First-principles data

crystal; symmetry; case; theory; atomic volume [A^3/atom]; observed
CuKH2S2; P-4m2, #115; at 8 GPa; GGA-PBEsol; 13.7; -
ZnPtHf4; C2/m, #12; -; SevenNet-0 (machine-learned potential); 19.7; -
germanium (Ge); I4/mmm, #139; started as Immm; GFN1-xTB (tight binding); 18.4; Ge (Fd-3m): volume 22.64 Å³/atom (298 K, diffraction)
GaB5N5P; P3m1, #156; -; GFN1-xTB (tight binding); 10.3; -
Zr4Si3Ge; P2/m; -; GGA-PBEsol; 18.0; -
CdI2-type tin diselenide; -; -; PBE+D3(BJ); 25.6; volume 25.74 Å³/atom (diffraction)
InGaPSb; P3m1; -; GGA-PBEsol; 27.0; -
BaSrZrSnO6; F-43m; +3% uniaxial strain along [001]; rigid-ion Morse (force field); 14.4; -